Crystal; Symmetry; Case; Functional; Remark; Result; experiment
Ta₂Nb; Fd3̄m; -; vdW-DF3-opt2; -; density of states within about 0.4 eV of the Fermi energy 1.099 states/eV per atom; -
Rb2CsNbO4; I-42m; -; PBEsol; -; "lowest zone-centre optic mode frequency (negative when imaginary) 49.92 cm⁻¹; relative permittivity ε_r (electronic contribution, averaged over directions) 2.772; isotropically averaged refractive index n(λ → ∞) 1.665; n_e − n_o -0.036"; -
Sn₂CaS₃; I4/mmm; -; PBEsol; -; lowest zone-centre optic mode frequency (negative when imaginary) 52.58 cm⁻¹; -
ReTa₅; P4/mmm; -; HSE06; -; "elastic stiffness constant C33 322.5 GPa; elastic stiffness constant C44 117.5 GPa; VRH Poisson's ratio 0.306; polycrystalline longitudinal sound velocity 4.621 km s⁻¹; speed of sound (shear waves, polycrystal) 2.442 km s⁻¹; θ_D from the mean sound velocity 313.8 K"; -
AlBiO3; C2/m; -1% biaxial strain in the (001) plane; SevenNet-0 (machine-learned potential); without LO-TO splitting; highest-frequency Γ mode without LO–TO splitting 607 cm⁻¹; -
Ag2ZnGeS2Te2; Fmm2; -; PET-OMAD-S (machine-learned potential); -; "VRH shear modulus G 13.65 GPa; modulus of elasticity (Hill average) 37.80 GPa; VRH Poisson's ratio 0.385; polycrystalline longitudinal sound velocity 3.616 km s⁻¹; speed of sound (shear waves, polycrystal) 1.564 km s⁻¹; θ_D from the mean sound velocity 179.8 K"; -
Sc3HfZr2Ir6; C2/m; -; PET-MAD-S 1.6 (machine-learned potential); -; enthalpy of formation -1.04 eV atom⁻¹; -
InGa3N4; R3m; -; TASK; -; computed minimum vertical band gap 1.451 eV; InGa3N4 (alloy, P63mc): band gap = 2.55 eV (film, 105 nm, 295 K, optical transmission)
NaClF₂; C2/m; -; r2SCAN0; -; computed energy band gap 5.46 eV; -
Sr2Cu2HgO2Se2; I4/mmm; -; r2SCAN+rVV10; -; computed energy band gap 0.00 eV; -
CaNb2O5; Pmmn; -; PBEsol; -; enthalpy of formation -2.68 eV atom⁻¹; -
PbHf₂; I4/mmm; -; RPA@r2SCAN; -; enthalpy of formation -0.12 eV atom⁻¹; -
BiAg₃S₄; I4̄2m; at the lattice parameters of Ag₃BiSe₄; HSE06; without LO-TO splitting; highest-frequency Γ mode without LO–TO splitting 274 cm⁻¹; -
RuWTa₂; Fm3̄m; -; r2SCAN; -; "lattice parameter a 6.379 angstrom; volumetric mass density 16.55 g/cc; mean nearest-neighbour distance 2.762 angstrom"; -
ZnRuZr; P6̄2m; -; SCAN+rVV10; -; density of states within about 0.2 eV of the Fermi energy 0.674 states/eV per atom; -
chalcopyrite CdGeAs₂; I4̄2d; -; revM11; -; computed energy band gap 4.01 eV; band gap = 0.53 eV
SnCdMgS₃; P3m1; -; PET-OMat-S (machine-learned potential); -; V/N 21.3 Å^3/atom; -
AlGa₃N₄; P4̄3m; under biaxial strain of +0.8% in the (001) plane; PBEsol; -; "strain energy 1.089 meV per atom; average in-plane stress (σ_xx + σ_yy)/2 (tensile > 0) 2.026 GPa"; -
Ni₃RuY₂; R3̄m; -; TM; -; enthalpy of formation -0.33 eV atom⁻¹; -
AuLiPd₆Pt₄; I4/mmm; -; MACE-MPA-0 (machine-learned potential); -; V/N 15.5 Å^3/atom; -
GaInB₂N₄; Amm2; +3.6% axial strain in the [010] direction; PBEsol; -; "strain energy 10.81 meV per atom; uniaxial stress (tension positive) 9.877 GPa"; -
La₂P; I4₁/amd; -; MACE-MPA-0 (machine-learned potential); -; "VRH shear modulus G 20.33 GPa; modulus of elasticity (Hill average) 51.94 GPa; elastic stiffness constant C11 106.1 GPa; elastic stiffness constant C12 15.68 GPa; elastic stiffness constant C13 19.54 GPa; elastic stiffness constant C33 48.65 GPa"; -
FeCa₂O₃; P3̄m1; -; r2SCAN; -; enthalpy of formation -2.53 eV atom⁻¹; -
Li₂O; P4₂/mnm; under biaxial strain of +2% in the (001) plane; PET-OMAD-S (machine-learned potential); -; "strain energy 3.025 meV per atom; average in-plane stress (σ_xx + σ_yy)/2 (tensile > 0) 2.517 GPa"; -
Al₃ScN₄; P3m1; under biaxial strain of -3% in the (0001) plane; r2SCAN; -; "lattice parameter a 3.099 angstrom; c-axis lattice parameter 10.49 angstrom; volumetric mass density 3.462 g/cc; mean nearest-neighbour distance 1.898 angstrom; distance from nitrogen to the closest atom in its first coordination shell 1.878 angstrom; d_max from N to its first coordination shell 2.154 angstrom"; -
Mg2CdZn2S5; I-4m2; -; r2SCAN; -; V/N 21.9 Å^3/atom; -
Bi₃PS₂; Immm; -; HSE06; -; density of states within about 0.2 eV of the Fermi energy 0.374 states/eV per atom; -
In₄AgAu; P4/mmm; -; r2SCAN; -; "lattice parameter a 4.638 angstrom; c-axis lattice parameter 6.643 angstrom; volumetric mass density 8.878 g/cc; mean nearest-neighbour distance 2.850 angstrom; In–neighbour distance averaged over the 4 closest atoms 2.853 angstrom"; -
1T-VS₂; -; [112̄0]–[0001] shear strain: +3.38%; LDA (VWN); -; "density of states within about 0.2 eV of the Fermi energy 0.849 states/eV per atom; average electron speed at the Fermi level 2.647 10⁵ m/s; maximum spin magnetic moment on a single atom 0.000 μB"; -
GaZnAu₂Ba; I4̄m2; -; r2SCAN; -; enthalpy of formation -0.58 eV atom⁻¹; -
Mn₄PdCo₃; Im3̄m; -; PET-OMat-S (machine-learned potential); -; lowest zone-centre optic mode frequency (negative when imaginary) 125.8 cm⁻¹; -
V4GaGeC2; P-6m2; -; HSE12; -; computed energy band gap 0.00 eV; -